First-principles data

With r2SCANh, we obtain for Al2SeS (space group R3m) a theoretical band gap of 2.1 eV.
With HSE06@PBE, we obtain for YH2F (space group P4/mmm) a theoretical band gap of 3.8 eV.
Calculations on HfZrSi2O8 (space group I-4m2) (under 10 GPa) with WC yield a theoretical band gap of 4.9 eV.
With DFT-HSE06, we obtain for NdOBr (space group Cmme) a theoretical band gap of 4.5 eV.
Calculations on a 2D sheet of GeS (isotropic in-plane strain of -1.5%) with DFT-PBE yield a theoretical band gap of 1.5 eV.
Calculations on ZnSe (space group P63mc) (on the lattice of ZnS) with DFT-PBE yield a theoretical band gap of 1.9 eV. Experimentally, unstrained ZnSe (wurtzite, P63mc) has a band gap of 2.8 eV (0 K, direct).
With DFT-PBE, we obtain for ZnGeTe2 (space group P4/mmm) a theoretical band gap of 0.0 eV.
With GW (G0W0@PBE), we obtain for BAs (space group F-43m) (on the lattice of BP) a theoretical band gap of 1.6 eV. Measurements on unstrained BAs (cubic (zinc blende), F-43m) find a band gap of 1.82 eV (single crystal, 300 K, UV-visible absorption).
Calculations on TiVO4 (space group I-4m2) (at 12 GPa) with DFT (LDA) yield a theoretical band gap of 0.0 eV.
Calculations on rock-salt ZnO (space group Fm-3m) with PBE+D3(BJ) yield a theoretical band gap of 0.9 eV. Measurements on ZnO (phase not stated) find a band gap of 3.2 eV (near room temperature).
Calculations on CuPt-ordered GaAlAs2 (space group R3m) with vdW-DF-C09 yield a theoretical band gap of 0.8 eV.
Calculations on Mg2Co3Cu3C2 (space group P-4m2) with SCAN yield a theoretical band gap of 0.0 eV.
Calculations on AgH2AlCO5 (space group Imma) (cell parameters taken from NaH2AlCO5) with HSE06@PBE yield a theoretical band gap of 4.5 eV.
With HSE06@PBE, we obtain for CdZn3S2Te2 (space group Cmm2) (+2% equibiaxial strain in (010)) a theoretical band gap of 1.5 eV.
Calculations on Ga2AlAs3 (space group I-4m2) with HSE06@PBE yield a theoretical band gap of 1.6 eV.
With HSEsol, we obtain for GeTiO3 (space group P4mm) a theoretical band gap of 2.6 eV.
Calculations on CuSbOSe (space group R3m) with PBE+U yield a theoretical band gap of 0.5 eV.
Calculations on GeSi7 (space group P-43m) (-1.2% equibiaxial strain in (001)) with DFT-HSE06 yield a theoretical band gap of 1.0 eV.
Calculations on GeSiO4 (space group Cmmm) (cell parameters taken from SnSiO4) with PBEsol+U yield a theoretical band gap of 1.1 eV.
Calculations on Cd3Mn2Te5 (space group R-3m) with DFT-PBE (remark: not the ground state) yield a theoretical band gap of 0.0 eV.
With DFT-PBEsol, we obtain for Al2InGaO6 (space group R3) a theoretical band gap of 3.1 eV.
With HSE06@PBE, we obtain for 3C-SiC (space group F-43m) (+3% uniaxial strain along [110], other dimensions held) a theoretical band gap of 2.1 eV. In the lab, unstrained SiC (β, sphalerite, F-43m) shows a band gap of 2.3 eV (298 K).
Calculations on ScLaBiFeO6 (space group R3) (+2.4% (0001) biaxial strain, out-of-plane dimension fixed) with mBJ yield a theoretical band gap of 2.3 eV.
Calculations on wurtzite CdTe (space group P63mc) with DFT-PBEsol yield a theoretical band gap of 0.5 eV. Experimentally, CdTe (P63mc) has a band gap of 1.47 eV (film, UV-Vis absorption).
Calculations on BaSr2Ge3O9 (space group P4/mmm) with DFT-r2SCAN (remark: doubtful) yield a theoretical band gap of 0.5 eV.
With DFT-PBE, we obtain for L12 NiAu3 (uniaxially strained by -1.5% along [110]) a theoretical band gap of 0.0 eV.
Calculations on wurtzite HgS (space group P63mc) with HSEsol yield a theoretical band gap of 0.3 eV. Measurements on HgS (phase not stated) find a band gap of 2.0 eV (pigment vermilion).
Calculations on HfSnTe2Se2 (space group C2) (uniaxially strained by +1.5% along [100]) with GW (G0W0@PBE) yield a theoretical band gap of 1.3 eV.
With SCAN, we obtain for RhCuAl2 (space group Fm-3m) a theoretical band gap of 0.0 eV.
Calculations on CdGeCS (space group Pmm2) (on the lattice of ZnGeCS) with HSE06+D3(BJ) yield a theoretical band gap of 0.7 eV.
With DFT-PBEsol, we obtain for Ca2Hg3Ge (space group R-3m) (+1% uniaxial strain along [11-20]) a theoretical band gap of 0.0 eV.
Calculations on Ga3AlO6 (space group Cm) (+1.6% uniaxial deformation along [010], cell otherwise fixed) with DFT-PBE yield a theoretical band gap of 2.3 eV. When Al0.5Ga1.5O3 (alloy, monoclinic beta, C2/m) is measured, the band gap is 5.15 eV (film, XPS energy loss onset).